## TaRuN2 in P321
PBEsol results
volume: 11 Å³/atom

## NiSrP in P-6m2, No. 187, at the lattice parameters of SrPtP
LAK results
computed E_gap: 0.0 eV

## AlBiF6 in R-3, No. 148
RPA@r2SCAN results
formation energy: -3.1 eV/atom

## Sn2Pt in Pnnm, No. 58
PET-MAD-S 1.6 (machine-learned potential) results
volume: 23 Å³/atom
measured: Sn2Pt (Fm-3m): volume = 22.25 Å³/atom (diffraction)

## Nb2TiC2 in R-3m, No. 166
r2SCAN+D3(BJ)+SOC results
formation energy: -0.8 eV/atom

## Al3P2As in Imm2, No. 44
PBEsol results
d_max from P to its first coordination shell: 2.378 Å

## InAuZr in P6_3mc, No. 186
PET-OMat-S (machine-learned potential) results
remark: without LO-TO splitting
highest optical phonon frequency at Γ: 176 cm-1

## LaSeO3F in P-1, No. 2, -3% axial strain in the [001] direction
r2SCAN results
computed minimum direct band gap: 5.068 eV

## SbOCl in P4/nmm, No. 129
HSE06+D3 results
lattice constant a: 3.735 Å
unit-cell edge length c: 7.723 Å
crystal density: 5.338 g/cm³
mean nearest-neighbour (NN) spacing: 2.475 Å
measured: SbOCl (P21/c): density = 4.36 g/cm³ (single crystal, X-ray density from cell, X-ray diffraction)

## GaAg2BSSe3 in P1, No. 1
TM results
remark: doubtful: the cell isn't fully relaxed
effective mass of electrons: 0.19 mₑ

## CaIn2Si2 in C2/m
PBEsol results
DOS near E_F (about ±0.4 eV): 0.178 states/eV per atom
highest Gamma-point phonon wavenumber of the calculated cell: 303.1 cm-1

## BaTi2Ir2 in I4/mmm
HSE06 results
volume: 21 Å³/atom